Calculated properties

Calculations on YHfP₂ (No. 166) with PET-MAD-S 1.6 (machine-learned potential) yield a formation energy of -1.6 eV/atom. Calculations on In₅Al₂As₅P₂ (No. 160) with HSE06 hybrid DFT yield a theoretical minimum direct energy gap of 1.054 eV. Calculations on HfTa₂O₇ (No. 205) with r2SCAN meta-GGA yield a theoretical bandgap energy of 4.8 eV. Calculations on YIr₂Ga₂ (No. 139) with r2SCAN meta-GGA (remark: without LO-TO splitting) yield a top zone-centre optical mode of 269 cm-1. With HSE06+BSE, we obtain for LiK2Rb2F5 (C2/m) a binding energy of the lowest Q = 0 exciton of 1.362 eV, a lowest dipole-allowed exciton energy of 6.399 eV and a real part of the complex refractive index at 589 nm with excitonic effects of 1.483. Calculations on ScBi3S6 (R-3) with r2SCAN meta-GGA yield a V/N of 26 Å³ per atom. Calculations on TaZrVN3 (P3) with MS2 (remark: doubtful: it includes the strain energy of another functional's geometry) yield a formation energy of -1.2 eV/atom. With vdW-DF3-opt2, we obtain for rhombohedral graphite (C) (R-3m) (-3.6% biaxial strain in the (0001) plane) a V/N of 8 Å³ per atom. Measurements on unstrained C (R-3m) find a volume of 8.74 Å³/atom (diffraction). With r2SCAN meta-GGA, we obtain for Ba₃Y₄O₉ (No. 148) a harmonic mean of the directional hole effective masses of 1.290 m0. Calculations on HfRuRh₂B (No. 123) with DFT (PBEsol) yield a B_0 of 253 GPa. Calculations on Zn₃Mg₂STe₄ (No. 160) with SevenNet-l3i5 (machine-learned potential) yield a G_VRH of 15.78 GPa, a Young's modulus (Voigt–Reuss–Hill average) of 41.97 GPa, an elastic constant C11 of 64.39 GPa, an elastic constant C12 of 33.04 GPa, an elastic constant C13 of 25.05 GPa and an elastic constant C33 of 74.91 GPa. With BLYP, we obtain for Ca3NF3 (P21/m) a theoretical bandgap energy of 2.3 eV. With DFT (PBEsol), we obtain for Co3NiCu2Sn2 (Fmmm) a V/N of 13 Å³ per atom. With r2SCAN meta-GGA, we obtain for PdSnS₂ (No. 166) a density of states within about 0.2 eV of the Fermi energy of 0.541 states/eV per atom, an avg. Fermi velocity v_F of 5.862 10⁵ m/s, a Drude plasma energy ħω_p averaged over directions of 5.550 eV, an ω_p (basal plane) of 5.526 eV, a ħω_p,c of 5.596 eV and a ⟨ρλ⟩ (orientational average) of 10.41 10⁻¹⁶ Ω m². Calculations on BaZrPt (No. 129) with DFT (PBEsol) yield a V/N of 28 Å³ per atom. Calculations on BaMgSeS (No. 25) with DFT (PBEsol) yield a V/N of 26 Å³ per atom. Calculations on Sr₃Fe₂O₅ (No. 71) with r2SCAN+rVV10 yield a total magnetic moment per atom of 0.7 μB/atom. Calculations on Fr₂KInH₂F₄ (No. 139) (cell parameters taken from Fr₂KBiH₂F₄) with HSE06 hybrid DFT yield a theoretical minimum direct energy gap of 6.021 eV. Calculations on WNiP (P-62m) with r2SCAN meta-GGA yield a formation energy of -0.4 eV/atom. With HSEsol, we obtain for NaCdP (No. 216) (cell parameters taken from NaCdAs) a theoretical minimum direct energy gap of 0.548 eV. Calculations on K₂CaCdSb₂ (No. 115) (+2.4% [100] uniaxial strain) with AM05 yield a V/N of 35 Å³ per atom. Calculations on LuInP₂O₈ (No. 119) with r2SCAN meta-GGA yield a V/N of 11 Å³ per atom. With PBE0, we obtain for Mg₂Zn₂Se₃Te (No. 5) a theoretical bandgap energy of 3.4 eV. With DFT (PBEsol), we obtain for CsRb₄AgO₂Te (No. 123) a theoretical bandgap energy of 1.4 eV.